Computed values

Compound; Space group; Case; Theory; Remark; Result
Cu16Fe8CrSi7Se32; C2; -; DFT-r2SCAN; -; enthalpy of formation -0.4 eV atom⁻¹
Hf24CrSi15; Imm2; (010) surface; DFT-r2SCAN; -; surface energy per unit area 2.5 J/m2
P1 Se4 Th5; I4/mmm; -; r2SCAN+rVV10; 100% if the elements aren't told apart; fraction of the Wulff shape covered by the predominant {hkl} family 66 %
As2 Mn1 Pd7; I4/mmm; (116) face; DFT-r2SCAN; -; surface energy per unit area 1.2 J/m2
Si28C3As; I-43m; -; B3LYP; -; volume per atom 18 Å3/atom
indium oxide hydroxide (InO(OH)); Pmn21; gap: HSE06, wavelength: 589, thickness: 500; r2SCAN with independent particles and HSE06's gap, where absorption reaches 1 per μm; -; photon energy at which the absorption coefficient reaches 1 μm⁻¹ 3.68 eV
tetragonal barium dioxide; I4/mmm; -; PBEsol ΔSCF, scaled to measurement; -; estimated lowest 4f→5d absorption energy of Ce³⁺ 3.35 eV
Cr1 Mn1 O6 Se1; P21; -; r2SCAN+U+rVV10; -; bulk modulus B_0 45 GPa
Ga3 Hf3 Nb2; P63/mcm; (11-22) face; DFT-r2SCAN; -; workfunction 4.0 eV
barium magnesium diphosphate (BaMgP2O7); P21/c; -; PBEsol ΔSCF, scaled to measurement; -; estimated lowest 4f→5d absorption energy of Ce³⁺ 4.51 eV
Ac6 O12 Pu1; R-3; -; DFT-r2SCAN; -; "rigidity modulus 43 GPa; Young's modulus (Y) 116 GPa"
CaRuB; P4/nmm; -; r2SCAN+rVV10; -; "density ρ 4.00 g/cc; E_compound − E_competing phases 0 meV per atom; E_coh 5.39 eV atom⁻¹; density of states at the Fermi level 0.55 per eV per atom"
CrGeO4; I41md; -; DFT-HSE06; -; magnetic moment 0.3 μB per atom
La3AlO6; Cmc21; ion: O, by: vacancy, directions: 1; a search for hops corrected in HSE06 (with a learned potential, which alone relaxed some or all structures); here with no correction for the supercell's size; O vacancy migration barrier along the lowest-energy path (HSE06) 0.64 eV
Lu2 O11 Te4; C2/c; -; a search for surface states (r2SCAN); -; "calculated extension of empty surface states into the gap from the conduction band edge 0.65 eV; calculated extension of filled surface states into the gap from the valence band edge 0.00 eV; calculated total in-gap energy width of surface states 0.65 eV"
zircon-type ZrSiO4; -; -; derived from HSE06, and from the study of self-trapping (r2SCAN, with the carrier's self-interaction removed), with any spin-orbit correction; -; calculated conduction band minimum relative to the small hole polaron level, with any spin-orbit correction to E_g 5.18 eV
Hg7 In32 Mo1 Se24; P1; (-111) face; r2SCAN+rVV10; -; surface energy per unit area 0.4 J/m2
monoclinic zirconium(IV) oxide; -; copper interstitial defect (Cu_i); the study of a defect in HSE06 (with r2SCAN's lattice and size correction); -; "E_C − E_D (HSE06) 0.63 eV; defect acceptor charge transition level (CTL) relative to E_V from the HSE06 hybrid functional 4.63 eV; deepest defect level from the nearest band edge (HSE06) 2.47 eV"
Cu2 Pb1 Te3; Imm2; -; r2SCANh; -; enthalpy of formation -0.2 eV atom⁻¹
orthorhombic CaMoO3; -; -; r2SCAN+U; -; "rigidity modulus 83 GPa; Young's modulus (Y) 216 GPa"
Al1 Cu2 Zr2; Cmmm; (041) face; DFT-r2SCAN; -; surface energy per unit area 1.7 J/m2
Nb1 Np1 O4; C2/c; -; the Hubbard-I limit (on PBEsol, with multiplets scaled as the lanthanides' are); -; "Hubbard-I f-ion valence 3; valence-band-to-f charge-transfer energy in the Hubbard-I approximation 6.6 eV"
As2 Sc7 Te2; Imm2; (051) face; r2SCAN+rVV10; -; surface energy per unit area 1.1 J/m2
Bi1 Ge3 Li1 Te5; R3m; -; DFT-HSE06; -; "calculated lowest direct bandgap 1.31 eV; calculated E_g (with SOC) 0.34 eV"